Computed values

Formula, Symmetry, Method, Remark, Result, measured
Cu2O(SeO3)2, "Pba2, orthorhombic", HSE06 hybrid DFT, -, computed minimum vertical gap between the valence and conduction bands 1.63 eV; computed fundamental gap including spin–orbit effects 1.63 eV, -
Ag2TiV2Se6, "C2/m, monoclinic", HSE06 hybrid DFT, -, computed minimum vertical gap between the valence and conduction bands 0.16 eV, -
Bi2MgO4, "C2/m, monoclinic", GW (G0W0 from r²SCAN), -, computed minimum vertical gap between the valence and conduction bands 4.09 eV; quasi-particle pole strength at the valence band top 0.77; Z factor at the conduction band edge 0.83; computed fundamental gap including spin–orbit effects 3.51 eV; computed minimum direct band gap with spin-orbit coupling 4.01 eV, -
CdSb2O6, P-31m, GW (G0W0 from r²SCAN), -, computed minimum vertical gap between the valence and conduction bands 4.35 eV; quasi-particle pole strength at the valence band top 0.77; Z factor at the conduction band edge 0.84; computed fundamental gap including spin–orbit effects 4.06 eV; computed minimum direct band gap with spin-orbit coupling 4.36 eV, "band gap = 3.48 eV (powder, diffuse reflectance)"
K3SrAm2O6, "C2/m, monoclinic", HSE06 hybrid DFT, -, computed minimum vertical gap between the valence and conduction bands 0.40 eV, -
MgHfN2, "I41/amd, tetragonal", HSE06 hybrid DFT, -, computed minimum vertical gap between the valence and conduction bands 1.78 eV; computed fundamental gap including spin–orbit effects 1.72 eV; computed minimum direct band gap with spin-orbit coupling 1.72 eV, -
C27H41NO8S, "P1, triclinic", r²SCAN+rVV10, -, computed minimum vertical gap between the valence and conduction bands 3.71 eV, -
LiAlF4 (lithium tetrafluoroaluminate), "P21/c, monoclinic", HSE06 hybrid DFT, -, computed minimum vertical gap between the valence and conduction bands 10.20 eV; computed fundamental gap including spin–orbit effects 10.20 eV, -
tetragonal potassium hexafluoroantimonate(V), "P42/mcm, tetragonal", HSE06 hybrid DFT, -, computed minimum vertical gap between the valence and conduction bands 7.72 eV; computed fundamental gap including spin–orbit effects 7.72 eV; computed minimum direct band gap with spin-orbit coupling 7.72 eV, -
WN2, Fd-3m, GW (G0W0 from r²SCAN), -, computed minimum vertical gap between the valence and conduction bands 1.45 eV; quasi-particle pole strength at the valence band top 0.70; Z factor at the conduction band edge 0.74; computed fundamental gap including spin–orbit effects 1.40 eV; computed minimum direct band gap with spin-orbit coupling 1.40 eV, -
SrLa2ThN4, "Fmm2, orthorhombic", HSE06 hybrid DFT, -, computed minimum vertical gap between the valence and conduction bands 1.56 eV; computed fundamental gap including spin–orbit effects 1.27 eV; computed minimum direct band gap with spin-orbit coupling 1.27 eV, -
Eu2AtBr3, "P63mc, hexagonal", HSE06 hybrid DFT, -, computed minimum vertical gap between the valence and conduction bands 3.12 eV; computed fundamental gap including spin–orbit effects 2.85 eV, -
TiTeSe4, "C2/m, monoclinic", HSE06 hybrid DFT, -, computed minimum vertical gap between the valence and conduction bands 0.55 eV; computed fundamental gap including spin–orbit effects 0.32 eV; computed minimum direct band gap with spin-orbit coupling 0.44 eV, -
Eu2NH, "R-3m, rhombohedral", HSE06 hybrid DFT, -, computed minimum vertical gap between the valence and conduction bands 0.81 eV, -
BaSr3P2Br2, "Cm, monoclinic", HSE06 hybrid DFT, -, computed minimum vertical gap between the valence and conduction bands 2.20 eV; computed fundamental gap including spin–orbit effects 2.11 eV, -
C8H4Cu2IN5, C2/c, HSE06 hybrid DFT, -, computed minimum vertical gap between the valence and conduction bands 2.58 eV; computed fundamental gap including spin–orbit effects 2.52 eV; computed minimum direct band gap with spin-orbit coupling 2.52 eV, -
Rb2RhF8, "C2/m, monoclinic", r2SCAN meta-GGA, -, computed minimum vertical gap between the valence and conduction bands 0.49 eV, -
V2Si4O11, P-1, HSE06 hybrid DFT, -, computed minimum vertical gap between the valence and conduction bands 3.32 eV, -
HgCd3Te4, "I-42m, tetragonal", HSE06 hybrid DFT, -, computed minimum vertical gap between the valence and conduction bands 1.15 eV; computed fundamental gap including spin–orbit effects 0.85 eV; computed minimum direct band gap with spin-orbit coupling 0.85 eV, "Cd0.75Hg0.25Te (alloy, F-43m): optical gap = 1.15 eV (film, electrodeposited as x = 0.72, annealed at 300 C with Hg loss, optical absorption)"
C6H12N2O6P2Zn2, "P21/c, monoclinic", HSE06 hybrid DFT, -, computed minimum vertical gap between the valence and conduction bands 7.07 eV; computed fundamental gap including spin–orbit effects 7.06 eV, -
Ni2MnO2(BO3), Pbam, HSE06 hybrid DFT, -, computed minimum vertical gap between the valence and conduction bands 2.72 eV, -
arsenopyrite-type RhP2, P21/c, r2SCAN meta-GGA, -, computed minimum vertical gap between the valence and conduction bands 0.84 eV, -
Tm2O2(CN2), "P-3m1, trigonal", HSE06 hybrid DFT, 4f levels left out, computed minimum vertical gap between the valence and conduction bands 5.27 eV, -
Sr8Mn3N9, P21/c, r2SCAN meta-GGA, -, computed minimum vertical gap between the valence and conduction bands 0.36 eV, -
RbZn(SO4)Cl, "P21/c, monoclinic", HSE06 hybrid DFT, -, computed minimum vertical gap between the valence and conduction bands 6.60 eV; computed fundamental gap including spin–orbit effects 6.56 eV, -
K4Mg3Cl10, "I4/mmm, tetragonal", HSE06 hybrid DFT, -, computed minimum vertical gap between the valence and conduction bands 6.53 eV; computed fundamental gap including spin–orbit effects 6.11 eV, -
Sm3Si2O8Cl, "Pnma, orthorhombic", HSE06 hybrid DFT, 4f levels left out, computed minimum vertical gap between the valence and conduction bands 6.22 eV, -
C11H11N3O2, "Cc, monoclinic", r²SCAN+rVV10, -, computed minimum vertical gap between the valence and conduction bands 3.28 eV, -
Rb3CeU2O9, P3m1, HSE06 hybrid DFT, -, computed minimum vertical gap between the valence and conduction bands 2.89 eV, -
Co2Se2ICl, "Pmm2, orthorhombic", HSE06 hybrid DFT, -, computed minimum vertical gap between the valence and conduction bands 0.49 eV, -
RbKCdO2, "I4mm, tetragonal", HSE06 hybrid DFT, -, computed minimum vertical gap between the valence and conduction bands 3.04 eV; computed fundamental gap including spin–orbit effects 3.01 eV, -
AgTi2Te4, "P-1, triclinic", HSE06 hybrid DFT, -, computed minimum vertical gap between the valence and conduction bands 0.15 eV, -